DFT results

## Ti4O (Pm-3m), at the lattice parameters of Zr4O
r2SCAN meta-GGA results
density of states N(E) averaged over approximately E_F ± 0.2 eV: 0.860 states/eV per atom

## Cu4AlGaS6 (Cm), +1.2% biaxial strain in the (001) plane
PET-OMAD-S (machine-learned potential) results
minimum optical phonon frequency ω_min at the Γ point (imaginary modes negative): 61.52 1/cm

## AgBS2 (C2/c), -3% biaxial strain in (001), no Poisson relaxation
HSE06+D3 results
minimum optical phonon frequency ω_min at the Γ point (imaginary modes negative): 33.68 1/cm

## MoP (Pnma)
r2SCAN meta-GGA results
density of states N(E) averaged over approximately E_F ± 0.2 eV: 0.472 states/eV per atom

## rock-salt ScSe, +1% (001) biaxial strain
r2SCAN meta-GGA results
volume: 20.7 Å^3/atom
experimental value: unstrained ScSe (Fm-3m): volume = 20.09 Å³/atom (diffraction)

## Mg2Zn2SeTe3 (R3m), +1% [11-20] uniaxial strain
AM05 results
volume: 29.3 Å^3/atom

## HfScN2 (R-3m)
DFT (PBEsol) results
formation energy: -2.06 eV atom⁻¹

## YCd2SbO6 (R3)
DFT (PBEsol) results
theoretical band gap: 1.86 eV

## A15 Mo3Al (Pm-3n)
HISS results
volume: 14.7 Å^3/atom

## AuSiAs (R3m)
PET-OMAD-S (machine-learned potential) results
bulk modulus B_0: 69 GPa

## FeRh2Hf (P4/mmm)
r2SCAN meta-GGA results
remark: not the ground state
formation energy: -0.62 eV atom⁻¹

## HgCd3S4 (Amm2)
PET-OMat-S (machine-learned potential) results
average lattice thermal conductivity at 300 K: 2.992 W/(m·K)
isotopically pure lattice thermal conductivity κ_pure at 300 K, averaged over x, y and z: 3.053 W/(m·K)

## Ga5IrHf (P4/mmm)
BEEF-vdW results
density of states N(E) averaged over approximately E_F ± 0.2 eV: 0.402 states/eV per atom

## Mg8BaAs6 (R-3)
DFT (PBEsol) results
volume: 23.0 Å^3/atom

## Zn2Mg3O5 (C2/m)
PBEsol+U results
remark: doubtful
m_h* (harmonic average over directions): 1.058 m_0

## ZnPbSeTe (R3m)
HSE06 hybrid DFT results
volume: 33.9 Å^3/atom